r2SCAN run on rhombohedral barium zirconium borate (BaZr(BO3)2) [R-3] finished: atomic volume = 13.2 Å³/atom [experiment: BaZr(BO3)2 (R3c): volume 13.07 Å³/atom (diffraction)]
r2SCAN run on orthorhombic HoNiGa4 [Cmcm] finished: energy cost of the most favourable interchange of two atoms of different species = 1.20 eV
PBEsol run on hexagonal Ho5Tl4 [P63/mcm], (10-11) slab finished: E_vac − E_F = 3.57 eV
r2SCAN run on tetragonal Ba16LaAg8Sc7O32 [I4/mmm], (110) slab (remark: may be polar) finished: surface energy per unit area = 1.19 J/m^2
HSE06 run on orthorhombic Sc2TeS2 [Immm] finished: net magnetic moment μ = 0.00 μB per atom
the study of a molecule's splitting in DFT (r2SCAN, on a path from the gas that only a learned potential relaxed) run on orthorhombic Yb4Ni2C5 [Pmm2], (101) slab (remark: on the YbNi2 side of (101)) finished: H2 dissociation barrier starting from the gas-phase molecule at the r2SCAN level = 0 eV
r2SCAN run on tetragonal CoOsAl2 [P4/mmm] finished: atomic volume = 12.6 Å³/atom
r2SCAN+rVV10 run on trigonal CdBiAs [P3m1] finished: net magnetic moment μ = 0.00 μB per atom
r2SCAN run on orthorhombic V5Mn6Ga [Immm] finished: bulk elastic modulus = 88 GPa
HSE06 run on tetragonal magnesium niobate (MgNb2O6) [P-421m] finished: atomic volume = 11.5 Å³/atom [experiment: MgNb2O6 (Pbcn): volume 11.31 Å³/atom (diffraction)]
r2SCAN run on hexagonal CaAgGe [P-62m], (21-30) slab finished: surface energy per unit area = 0.94 J/m^2
r2SCAN+rVV10 run on rhombohedral Cr16Ta15VO88 [R3m] finished: atomic volume = 13.9 Å³/atom